DFT results

Calculations on rhombohedral B2PSb (space group R3m) with DD-RSH-CAM yield a computed band gap of 0.9 eV.

Calculations on cubic Cd8PtCu3 (space group Pm-3m) with HSE06 hybrid DFT yield a computed band gap of 0.0 eV.

Calculations on cubic SnCo2Sc (space group Fm-3m) (20 GPa) with HISS yield a computed band gap of 0.0 eV.

Calculations on R-Nb2O5 (space group C2/m) (-3% uniaxial strain along [001], other dimensions held) with HISS yield a computed band gap of 4.2 eV. In experiments on unstrained Nb2O5 (Pbam), the band gap is 3.35 eV (powder, diffuse reflectance).

Calculations on monoclinic InAlGa2P4 (space group Cm) with DSH yield a computed band gap of 1.2 eV.

With DFT (PBEsol), we obtain for La2Ir3Ge (space group R-3m) a computed band gap of 0.0 eV.

With PBE0-1/3, we obtain for orthorhombic InKS3 (space group Cmc21) a computed band gap of 2.2 eV.

With DFT-LDA, we obtain for Ag2CdSiSe4 (space group I-42m) (+1% uniaxial strain along [001]) a computed band gap of 0.3 eV.

With GW (G0W0 from PBEsol), we obtain for trigonal Al2GaAs3 (space group P3m1) (+2.4% (11-20) biaxial strain) a computed band gap of 1.5 eV.

Calculations on chalcopyrite SnZnAs2 (2 GPa) with B3PW91 yield a computed band gap of 1.0 eV. When SnZnAs2 (I-42d) at ambient pressure is measured, the band gap is 0.65 eV.

With LAK, we obtain for tetragonal Sn2ZnMgAs4 (space group I-4) a computed band gap of 1.0 eV.

Calculations on 2H-WSe2 (+1% uniaxial strain parallel to [11-20]) with LDA (VWN) yield a computed band gap of 0.9 eV. When WSe2 (P63/mmc) is measured, the band gap is 1.2 eV (n-type).